Simulation summary

HgCdTe2 (I-42d) / hybrid DFT (HSE06) / computed bandgap: 0.75 eV
Cu3P (P63cm) / DFT (r2SCAN) / mean atomic volume: 12.3 Å³ per atom [measured: volume = 12.48 Å³/atom (diffraction)]